At the MS2 level, awaruite (Ni3Fe) shows a density of states within about 0.2 eV of the Fermi level of 0.612 states/eV per atom, a mean Fermi velocity of 3.799 10⁵ m/s, a spin polarisation near the Fermi level of -56.26 % and a largest spin moment on one atom of 3.090 μB. Measurements on it find an ordered moment of 2.97 μB (Cu3Au type (L1_2), for Fe, 298 K, neutron diffraction and magnetization).

According to r²SCAN, a two-dimensional crystal of CrGeTe3 (CGT) (in-plane ε_xx = ε_yy = +1.2%) has a largest spin moment on one atom of 2.984 μB.

According to rev-vdW-DF2, WSnSe4 in P-6m2 (on the lattice of WSnS4) has a density of states within about 0.2 eV of the Fermi level of 0.387 states/eV per atom.

At the PBE+U level, Rb2MnV2O7 in P-42_1m, No. 113 shows a volume of 19.3 Å³ per atom.

According to PBE, zinc blende cadmium(II) oxide has an elastic Debye temperature of 226.8 K. Measurements on CdO (NaCl structure, Fm-3m) find a Debye temperature of 255 K (diffraction, divalent-ion scattering factors, X-ray Debye-Waller factors).

At the r²SCAN level, Hf2ZrTiO8 in C222, No. 21 (biaxially strained by +1.5% in the (001) plane) shows an energy relative to the unstrained cell of 3.648 meV/atom and a mean in-plane stress, positive in tension of 2.892 GPa.

At the PBEsol level, a two-dimensional crystal of Hf3S2Se2Te2 (in-plane ε_xx = ε_yy = +0.5%) shows a work function of 4.92 eV.

At the PBEsol level, Mo2Se3Te in P3m1, No. 156 (under uniaxial strain of -1.5% in the [0001] direction) shows a computed smallest direct gap of 1.090 eV. As measured, Mo2Se3Te (alloy, P63/mmc) has an optical gap of 1.42 eV (1 layer, photoluminescence peak).

According to PBE, GdErV2O8 in I-4m2 (+3.6% shear strain between [110] and [001]) has a magnetic moment of 0.83 μB per atom.

According to PBE, marcasite-type RuTe2 in Pnnm (+3.6% uniaxial strain along [100]) has a volume of 24.1 Å³ per atom. Experimentally, unstrained RuTe2 (Pnnm) has a volume of 22.66 Å³/atom (diffraction).

At the PBEsol level, Pb2ZrTiO6 (PZT 50/50) in P4mm, No. 99 (biaxially strained by +1.2% in the (001) plane) shows a volume of 13.5 Å³ per atom.

At the PBE level, Ga7P6As in R3m (+2.25% shear strain between [0001] and [1-100]) shows a computed band gap of 1.13 eV.

According to PBE, niningerite (magnesium sulphide) (biaxially strained by +3% in the (001) plane) has a volume of 18.6 Å³ per atom. Experimentally, unstrained MgS (Fm-3m) has a volume of 17.61 Å³/atom (diffraction).

According to r2SCAN+rVV10, PbSi4C3Ge2 in R3m, No. 160 (at 6 GPa) has a change in volume of -5.350 %.

According to PBEsol, NaH2AlCO5 in Imma, No. 74 (under uniaxial strain of -2% in the [001] direction) has a longest distance from Na to its first shell of neighbours of 2.459 Å and a mean transverse strain of 0.759 %.

At the r2SCAN+SOC level, PtCdSeTe in P4/mmm, No. 123 (fixed PtGeSeTe cell) shows a density of states within about 0.2 eV of the Fermi level of 0.323 states/eV per atom.

At the r²SCAN level, In2Ag3Ge2 in C2/m, No. 12 shows a density of states within about 0.2 eV of the Fermi level of 0.368 states/eV per atom.

At the PBEsol level, PtNiSi2 in Pmn2_1, No. 31 shows a density of 9.571 g/cm³, a mean distance to the nearest neighbour of 2.345 Å, a lattice constant a of 3.500 Å, a lattice constant b of 5.339 Å, a lattice constant c of 5.756 Å and a mean distance from the Ni site to its 10 nearest neighbours of 2.568 Å.

According to PET-OMAD-S (machine-learned potential), δ′-NbN in P63/mmc (started as P63/mmc) has a volume of 10.4 Å³ per atom. In experiments on it, the volume is 10.55 Å³/atom (diffraction).

At the PBEsol level, a two-dimensional crystal of FeCoO4 shows a lattice constant a of 2.789 Å, a lattice constant b of 4.823 Å, a mean distance to the nearest neighbour of 1.867 Å and a height between the outermost atoms of 1.938 Å.

According to SevenNet-l3i5 (machine-learned potential), InNa7O4 in Cmmm has a lowest optical phonon at the zone centre (negative if imaginary) of -83.07 cm⁻¹.

According to PET-MAD-S 1.6 (machine-learned potential), Mg2TiSiO6 in R3, No. 146 (under uniaxial strain of -1% in the [1-100] direction) has an energy relative to the unstrained cell of 0.951 meV/atom and a uniaxial stress, positive in tension of -3.222 GPa.

At the MACE-MPA-0 (machine-learned potential) level, Ni3Cu3Sn2 in Pmm2, No. 25 shows a formation energy of -0.09 eV per atom.

At the PBEsol level, tetragonal Ru2Si3 in P-4c2 shows a lattice constant a of 5.551 Å, a lattice constant c of 8.845 Å, a density of 6.981 g/cm³, a mean distance to the nearest neighbour of 2.320 Å, a shortest distance from Ru to its first shell of neighbours of 2.297 Å and a longest distance from Ru to its first shell of neighbours of 2.998 Å. Experimentally, Ru2Si3 (P-4c2) has a = 5.52 Å (tetragonal) and a density of 6.96 g/cm³ (tetragonal, 300 K).

At the rev-vdW-DF2 level, W2V2S7Se in Pm (remark: doubtful: it includes the strain energy of another functional's geometry) shows a formation energy of -0.94 eV per atom.

According to LDA, W2S3Se in Pmn2_1, No. 31 (remark: doubtful: it includes the strain energy of another functional's geometry) has a formation energy of -0.93 eV per atom.

At the PBE level, Fe2IrNi5 in I4/mmm, No. 139 (at 4 GPa) shows a spin polarisation near the Fermi level of -36.75 % and a largest spin moment on one atom of 2.918 μB.

At the r²SCAN level, HfZrSn2S8 in C2/m, No. 12 shows a volume of 23.7 Å³ per atom.

According to PBE, YSc2N3 in P-3m1, No. 164 (biaxially strained by -2.4% in the (0001) plane) has a volume of 12.1 Å³ per atom.

According to PBE, HfZrRuN3 in P21/m has a density of 9.974 g/cm³, a mean distance to the nearest neighbour of 2.176 Å, a lattice constant a of 5.532 Å, a lattice constant b of 3.235 Å, a lattice constant c of 7.748 Å and a β of the conventional cell of 97.50 °.

At the LDA level, GaBAl2N4 in P3m1 shows a hole mass (harmonic mean over directions) of 0.707 m_e.

At the PET-OMat-S (machine-learned potential) level, ZrTi3Si4 in Cmc2_1, No. 36 (biaxially strained by -1.5% in the (100) plane) shows an energy relative to the unstrained cell of 5.964 meV/atom and a mean in-plane stress, positive in tension of -4.150 GPa.